Calculated properties

- scandium pyrogermanate (space group P4_32_12, No. 96): OFR2 (remark: doubtful: it includes the strain energy of another functional's geometry) formation energy from the elements -2.6 eV atom⁻¹
- Tl2GeI4 (space group I4/mmm, No. 139), with the lattice vectors of Cs2GeI4: r2SCAN calculated electronic band gap 1.1 eV
- HP1-SiS2 (space group P21/c), +3.6% shear strain between [010] and [100]: N12-SX calculated direct gap Eg,dir 4.568 eV, directional harmonic mean hole mass ⟨1/mh*⟩⁻¹ 1.614 m0
- PuGe (space group Pnma), +1.5% biaxial strain in the (100) plane, other dimensions held: PBEsol electronic density of states near the Fermi level (within about 0.2 eV) 3.055 states/eV per atom, spin polarisation near the Fermi level 88.90 %, maximum local spin moment 5.058 μ_B, average of the two in-plane principal stresses (tension taken as positive) 2.149 GPa
- Mg3N2 (space group P-3m1), -3% biaxial strain in the (11-20) plane: r²SCANh calculated electronic band gap 3.2 eV [experiment: unstrained Mg3N2 (anti-bixbyite, Ia-3): band gap 2.8 eV]
- PbZn7O8 (space group P3m1): HSE06 calculated direct gap Eg,dir 3.224 eV
- V3Se (space group I-42m), +4.5% uniaxial strain along [001], other dimensions held: HSE06 electronic density of states near the Fermi level (within about 0.4 eV) 0.543 states/eV per atom
- Cr2Ir (space group Fd-3m), -0.5% biaxial strain in the (001) plane: PBEsol electronic density of states near the Fermi level (within about 0.2 eV) 0.758 states/eV per atom, strain-induced change in total energy 0.956 meV atom⁻¹, average of the two in-plane principal stresses (tension taken as positive) -2.602 GPa
- Ru5Al2 intermetallic (space group R-3m, No. 166): LDA calculated electronic band gap 0.0 eV
- Sr2Ga2Bi intermetallic (space group Cmmm, No. 65), +2% isotropic strain within the (001) plane: MACE-MPA-0 (machine-learned potential) strain-induced change in total energy 4.240 meV atom⁻¹, average of the two in-plane principal stresses (tension taken as positive) 1.049 GPa
- barium osmium oxide (Ba2Os3O8) (space group C2/m, No. 12): PBEsol formation energy from the elements -1.5 eV atom⁻¹
- potassium yttrium cobalt chloride (KYCoCl6) (space group P312, No. 149): HSE06 maximum local spin moment 2.636 μ_B
- Hf4GaGeC2 (space group P-6m2): PBEsol electronic density of states near the Fermi level (within about 0.2 eV) 0.326 states/eV per atom, modulus of rigidity (Hill average) 108.7 GPa, Hill Young's modulus EH 265.3 GPa, elastic tensor component C11 302.2 GPa, elastic tensor component C12 80.44 GPa, elastic tensor component C13 94.25 GPa
- CsRb3Na2Li2Te4 (space group Fmm2, No. 42): PBEsol me* 0.22 m0
- tin hafnium bromide (Sn2HfBr8) (space group C2/m, No. 12): TASK calculated direct gap Eg,dir 3.326 eV
- cesium indium fluoride (Cs2InF5) (space group P4/mmm, No. 123): r²SCAN+D3(BJ) (remark: doubtful) directional harmonic mean hole mass ⟨1/mh*⟩⁻¹ 6.438 m0
- indium tin fluoride (In2SnF4) (space group I4/mmm, No. 139): rev-vdW-DF2 absorption edge at α = 10 μm⁻¹ 2.318 eV, reflectance R at λ = 589 nm 28.43 %, real part of the complex refractive index at 589 nm 3.279, imaginary part of the refractive index at 589 nm 0.125, real part of the complex refractive index at 193 nm 1.534, imaginary part of the refractive index at 193 nm 1.170
- L12 Pt3Al, +1% isotropic strain within the (111) plane: r2SCAN a-axis length 3.907 angstrom, volumetric mass density 17.06 g/cc, mean nearest-neighbor separation 2.746 angstrom, min. Pt–1NN distance 2.746 angstrom, longest Pt–neighbour distance in the first coordination sphere 2.779 angstrom, relative change in the (111) interplanar spacing -0.813 % [experiment: unstrained Pt3Al (Cu3Au type, Pm-3m): a = 3.876 Å; unstrained Pt3Al (phase not stated): density 17.453 g/cm³ (X-ray)]
- Al4CO4 (space group Cmc21), +1% uniaxial strain along [001]: PBEsol atomic volume 13 Å^3/atom [experiment: unstrained Al4CO4 (Cmc21): volume 12.46 Å³/atom (diffraction)]
- C18H12N4 (space group P-1, No. 2), at 1 GPa: rVV10 atomic volume 10 Å^3/atom [experiment: C18H12N4 (P-1) at ambient pressure: volume 11.19 Å³/atom (295 K, diffraction)]
- MgCl2, sheet, +1% biaxial strain in its plane: HSE06 mean nearest-neighbor separation 2.514 angstrom, out-of-plane distance between the outermost atoms 2.692 angstrom, min. Cl–1NN distance 2.514 angstrom, longest Cl–neighbour distance in the first coordination sphere 2.514 angstrom
- orthorhombic tungsten trioxide (space group Pbcn, No. 60), at 4 GPa: r²SCAN+SOC atomic volume 13 Å^3/atom [experiment: WO3 (P21/c) at ambient pressure: volume 13.22 Å³/atom (diffraction)]
- In3Al4P4As3 (space group R3m, No. 160): LAK calculated electronic band gap 1.4 eV
- AlGaS2Te (space group Pmm2, No. 25), applied [100]–[001] shear of +4.5%: HSE06 (remark: doubtful) me* 0.49 m0